* aluminium orthophosphate (Fddd, orthorhombic): r2SCAN+rVV10 energy of formation -2.8 eV/atom; vs measured: AlPO4 (phase not stated): formation enthalpy -1733.8 kJ/mol (single crystal, 298 K)
* RbFe<sub>2</sub>Se<sub>3</sub> (Cmcm, orthorhombic): DFT-r2SCAN calculated least direct gap 1.33 eV
* yttrium disulfide (P2<sub>1</sub>/c, monoclinic): DFT-HSE06 net moment 0.0 μB/atom
* Na4Ni3MnO8 (R-3m): DFT-r2SCAN calculated band gap 0.0 eV
* KCuO (Cmcm, orthorhombic): DFT-HSE06 calculated band gap 2.6 eV
* Li<sub>2</sub>Ta<sub>3</sub>Ir<sub>2</sub>Al (I-42d, tetragonal): DFT-PBE density 13.10 g/cm³, energy above competing phases 224 meV/atom, cohesive energy 6.03 eV/atom, states at Fermi level 0.76 per eV per atom
* Zr<sub>5</sub>TiO<sub>2</sub> (Pmmm, orthorhombic): DFT-r2SCAN density 6.52 g/cm³, energy above competing phases 25 meV/atom, cohesive energy 6.36 eV/atom, states at Fermi level 0.49 per eV per atom
* CaO<sub>2</sub>H<sub>2</sub> (Pmn2<sub>1</sub>, orthorhombic): DFT-PBE energy of formation -1.8 eV/atom; vs measured: CaO2H2 (rhombic): formation enthalpy -235.8 kcal/mol, or -2.0451 eV/atom
* Ruddlesden-Popper Ba2PbO4 (I4/mmm): DFT-PBE volume 18 Å³/atom; vs measured: volume 17.44 Å³/atom (diffraction)
* NiCoO(CN<sub>2</sub>) (Pmn2<sub>1</sub>, orthorhombic): DFT-r2SCAN volume 10 Å³/atom
* LiMnPO<sub>4</sub>·3H<sub>2</sub>O (P3, trigonal): r2SCAN+U+rVV10 volume 8 Å³/atom
* titanium trisulphide (P2<sub>1</sub>/m, monoclinic): vdW-DF-cx step in the vacuum level across a free layer 0.00 eV
* SiH<sub>3</sub>F<sub>3</sub>·H<sub>2</sub>O (P2<sub>1</sub>, monoclinic): r2SCAN+D3 volume 11 Å³/atom
* La<sub>2</sub>SnBr<sub>2</sub> (R-3m, rhombohedral): r2SCAN+rVV10 calculated excess of a free layer's least direct gap over its band gap 0.20 eV, depth of a free layer's highest filled level below the vacuum's 4.33 eV, step in the vacuum level across a free layer 0.00 eV, calculated excess of a free layer's band gap over the crystal's 0.08 eV, net moment of a free layer 0 μB per nm²
* Hf<sub>2</sub>ZrGeO<sub>8</sub> (I-42m, tetragonal): DFT-r2SCAN energy of formation -3.3 eV/atom
* YScMgCd (F-43m, cubic): DFT-r2SCAN volume 25 Å³/atom
* Li<sub>2</sub>RhB (P6<sub>3</sub>/mmc, hexagonal): DFT-r2SCAN density 3.82 g/cm³, energy above competing phases 162 meV/atom, cohesive energy 3.92 eV/atom, states at Fermi level 0.30 per eV per atom
* rutile manganese(IV) oxide, element: Mn: PBEsol+U+V mean U by linear response 7.77 eV, mean V to the ligands by linear response 1.48 eV, d share of the valence-band top by PBEsol+U+V 1 %
* radium dichloride (P-3m1, trigonal): DFT-PBE calculated least direct gap 4.86 eV
* Ca<sub>3</sub>P<sub>3</sub>N<sub>7</sub> (C222<sub>1</sub>, orthorhombic): DFT-r2SCAN net moment 0.0 μB/atom
* K<sub>2</sub>CoAlO<sub>4</sub> (C2, monoclinic): r2SCAN+U net moment 0.0 μB/atom
* ScV2Os (Fm-3m): DFT-r2SCAN largest atomic moment 1.44 μB, magnetisation 0.56 T, size of the spin polarisation at Fermi level 52 %
* TiBeAs (P4/nmm, tetragonal): DFT-r2SCAN density 5.38 g/cm³, cohesive energy 4.21 eV/atom, states at Fermi level 0.54 per eV per atom
* KMnO4 (Pnma), no spin: DFT-r2SCAN energy of formation -1.6 eV/atom; vs measured: KMnO4 (Pnma): formation enthalpy -813.4 kJ/mol (298 K)
* Nd4O4BrCl3 (P4mm): DFT-PBE energy of formation -3.0 eV/atom
* Pb<sub>2</sub>Cu<sub>2</sub>F<sub>15</sub> (P-1, triclinic): DFT-PBE net moment 0.0 μB/atom
* CsCuO (Cmcm, orthorhombic): DFT-r2SCAN electronic permittivity by r2SCAN 3.81
* Mg<sub>2</sub>MnBN<sub>3</sub> (P4/mmm, tetragonal): DFT-r2SCAN largest atomic moment 3.98 μB, magnetisation 0.00 T, size of the spin polarisation at Fermi level 0.0 %, lead of parallel spins over the best other order -7.9 meV per magnetic atom
* Na<sub>7</sub>Re<sub>2</sub>N<sub>7</sub> (P-1, triclinic): DFT-r2SCAN volume 18 Å³/atom
* Hf<sub>2</sub>B<sub>2</sub>O<sub>7</sub> (C2/m, monoclinic): DFT-PBE calculated least direct gap 3.83 eV
* ZrTiTe<sub>4</sub> (P2/m, monoclinic): r2SCAN+D4 density 6.08 g/cm³, energy above competing phases 15 meV/atom, states at Fermi level 0.32 per eV per atom
* RbGa<sub>4</sub>As<sub>2</sub> (Cmce, orthorhombic): r2SCAN+rVV10 net moment 0.0 μB/atom